Computed values

| compound | space group | system | expt. | theory | result |
|---|---|---|---|---|---|
| AlGaInN3 | P3m1, no. 156 | (0001) in-plane biaxial strain of -0.8% | - | DFT-PBEsol | unit-cell parameter a 3.233 Å; unit-cell parameter c 8.093 Å; mass density 5.747 g/cc; mean nearest-neighbor separation 1.938 Å; minimum first-shell coordination distance d_min of In 2.074 Å; maximum first-shell In–neighbour separation r_max 2.169 Å |
| antifluorite Na2Se | - | - | volume 26.31 Å³/atom (diffraction) | DFT-PBEsol | mean atomic volume 25.9 Å^3/atom |
| CaCl2 | Fm-3m | - | - | optB88-vdW | CBM effective mass 0.89 m₀ |
| ordered Sc0.5In0.5N | R-3m, no. 166 | - | - | DFT-PBE | hole effective mass (harmonic mean over directions) 0.414 m₀; GH 100.1 GPa; Hill-averaged Young's modulus 253.1 GPa; elastic stiffness c11 356.6 GPa; elastic stiffness c12 103.7 GPa |
| LuBi2O4Br | P4/mmm | - | - | PET-OMat-S+D3(BJ) (machine-learned potential) | isotropic average of the lattice thermal conductivity tensor at 300 K 6.255 W/m-K; lattice contribution to the thermal conductivity normal to the c axis at 300 K 8.829 W/m-K; κph ∥ c at 300 K 1.106 W/m-K; κl,avg (300 K, no isotope scattering) 6.283 W/m-K |
| ordered Mg0.5Cd0.5Ag | Fm-3m, no. 225 | in the unit cell of MgAg2Zn | - | rSCAN | near-Fermi-level density of states (DOS, window half-width ≈ 0.2 eV) 0.239 states/eV per atom; average Fermi velocity 14.51 10⁵ m/s |
| NbTa2TiN4 | I-4m2, no. 119 | - | - | DFT-PBEsol | mean atomic volume 10.2 Å^3/atom |
| Al2NiCu | Fm-3m, no. 225 | - | - | DFT (LDA) | near-Fermi-level density of states (DOS, window half-width ≈ 0.2 eV) 0.219 states/eV per atom; average Fermi velocity 10.54 10⁵ m/s; GH 70.28 GPa; Hill-averaged Young's modulus 184.9 GPa; elastic stiffness c11 207.4 GPa; elastic stiffness c12 146.9 GPa |
| NbAs | P63/mmc, no. 194 | - | - | DFT-PBEsol | near-Fermi-level density of states (DOS, window half-width ≈ 0.2 eV) 0.481 states/eV per atom; average Fermi velocity 2.612 10⁵ m/s; GH 64.31 GPa; Hill-averaged Young's modulus 170.5 GPa; elastic stiffness c11 209.6 GPa; elastic stiffness c12 111.1 GPa |
| B2PN | P-4m2, no. 115 | - | - | rSCAN | energy relative to the composition-weighted average of BP and BN in their F-43m forms 570.2 meV/atom |
| WTiN | R3m | - | - | DFT-r2SCAN | near-Fermi-level density of states (DOS, window half-width ≈ 0.2 eV) 0.557 states/eV per atom; average Fermi velocity 4.086 10⁵ m/s; polarization-averaged intraband plasma energy 4.797 eV; bare in-plane plasma frequency ωp,ab 4.766 eV; Drude plasma frequency for light polarized along c 4.859 eV; product of resistivity and electron mean free path, averaged over directions 9.960 10⁻¹⁶ Ω m² |
| Cd2CaP2 | P-3m1, no. 164 | (0001) in-plane biaxial strain of -1.2% | unstrained Cd2CaP2 (P-3m1): volume 22.28 Å³/atom (diffraction) | PET-OMAD-S (machine-learned potential) | mean atomic volume 21.3 Å^3/atom |
| Cu2TaTi | P4/mmm, no. 123 | in the unit cell of TiTaRu2 | - | DFT-PBEsol | calculated energy band gap 0.00 eV |
| Rb3KF4 | Pm-3m | - | - | DFT-PBEsol | mass density 3.628 g/cc; mean nearest-neighbor separation 2.770 Å; unit-cell parameter a 5.540 Å; average distance from K to its 6 nearest neighbors 2.770 Å; average distance from Rb to its 6 nearest neighbors 2.770 Å |
| antifluorite Na2S | - | (001) in-plane biaxial strain of +1% | - | HSE06@PBE | calculated energy band gap 3.43 eV |
| cristobalite-type BPO4 | I-4 | - | - | DFT-PBEsol | elastic stiffness c33 160.1 GPa; elastic stiffness c44 62.06 GPa; isotropic Poisson ratio (VRH) 0.111; longitudinal wave speed cL in a polycrystal 7.041 km s⁻¹; transverse sound velocity vt of the polycrystalline aggregate 4.659 km s⁻¹; Debye temperature ΘD from the average sound velocity 689.8 K |